{"formula": "Hg1 O2 Rb2", "sg": "I4/mmm", "xc": "HSE06 hybrid DFT", "atomic volume [Å^3/atom]": 25.0, "measured": "volume = 24.39 Å³/atom (diffraction)"}
{"formula": "Au1 Cs2 Cu1 S1 Se1", "sg": "P1", "xc": "PET-OMAD-S (machine-learned potential)", "atomic volume [Å^3/atom]": 35.3}
{"formula": "Cu2 Ga1 Ni3", "sg": "Cmmm", "xc": "GGA-PBEsol", "atomic volume [Å^3/atom]": 11.1}
{"formula": "SRO", "sg": "Imma", "xc": "GGA-PBEsol", "atomic volume [Å^3/atom]": 11.9, "measured": "SrRuO3 (Pnma): volume = 12.08 Å³/atom (diffraction)"}
{"formula": "Sn7 Y3", "sg": "Cmmm", "xc": "SevenNet-0 (machine-learned potential)", "atomic volume [Å^3/atom]": 26.5}
{"formula": "Au1 Cs1 Se1 Te2", "sg": "C2/c", "xc": "HSE06 hybrid DFT", "atomic volume [Å^3/atom]": 39.2}
{"formula": "Au1 Li1 S2", "sg": "C2/m", "xc": "r2SCAN meta-GGA", "atomic volume [Å^3/atom]": 19.2}
{"formula": "Cu5Zn6", "sg": "Immm", "xc": "GGA-PBEsol", "atomic volume [Å^3/atom]": 12.8}
{"formula": "tungsten diboride", "sg": "R-3m", "xc": "PET-OMat-S (machine-learned potential)", "atomic volume [Å^3/atom]": 9.2, "measured": "WB2 (P6/mmm): volume = 8.03 Å³/atom (diffraction)"}
{"formula": "ordered Sn0.25Si0.75O2", "sg": "P-4m2", "xc": "MACE-MPA-0 (machine-learned potential)", "atomic volume [Å^3/atom]": 19.8}
{"formula": "Ba1 O8 Sn2 Sr3", "sg": "Cm", "xc": "GGA-PBEsol", "atomic volume [Å^3/atom]": 15.2}
{"formula": "Cd1 Pb2 Sn1 Te4", "sg": "P4mm", "xc": "PET-OMAD-S (machine-learned potential)", "atomic volume [Å^3/atom]": 31.2}
{"formula": "B1 indium phosphide", "xc": "optB88-vdW", "atomic volume [Å^3/atom]": 22.0, "measured": "InP (F-43m): volume = 25.03 Å³/atom (diffraction)"}
{"formula": "Ge1 Se1 Zn1", "sg": "P3m1", "xc": "WC", "atomic volume [Å^3/atom]": 19.0}
{"formula": "Ge1 Ni1 Pd1", "sg": "P-62m", "xc": "GGA-PBEsol", "atomic volume [Å^3/atom]": 13.2}
{"formula": "B4 Cr3 Mo1", "sg": "Cm", "xc": "PET-OMat-S (machine-learned potential)", "atomic volume [Å^3/atom]": 8.9}
{"formula": "Al1 C2 Ga1 Lu2", "sg": "Pm", "xc": "HSE06 hybrid DFT", "atomic volume [Å^3/atom]": 15.3}
{"formula": "γ-nickel orthosilicate", "xc": "rigid-ion Morse (force field)", "atomic volume [Å^3/atom]": 9.5, "measured": "volume = 9.30 Å³/atom (293 K, diffraction)"}
{"formula": "O1 Pb4 S7", "sg": "R3", "xc": "r2SCAN meta-GGA", "atomic volume [Å^3/atom]": 25.8}
{"formula": "orthorhombic TlO4Cl", "xc": "r2SCAN meta-GGA", "atomic volume [Å^3/atom]": 16.7, "measured": "volume = 17.02 Å³/atom (diffraction)"}
{"formula": "spinel magnesium scandium selenide", "sg": "Fd-3m", "xc": "r2SCAN meta-GGA", "atomic volume [Å^3/atom]": 24.9}
{"formula": "ordered Hf0.25Ti0.75N", "sg": "Pmmm", "xc": "GFN1-xTB (tight binding)", "atomic volume [Å^3/atom]": 9.4}
{"formula": "Au3 Rb1 Si1", "sg": "R3m", "xc": "r2SCAN meta-GGA", "atomic volume [Å^3/atom]": 23.4}
{"formula": "Cu2 Lu2 Pb1 Se6 Sr1", "sg": "Amm2", "xc": "r2SCAN meta-GGA", "atomic volume [Å^3/atom]": 23.7}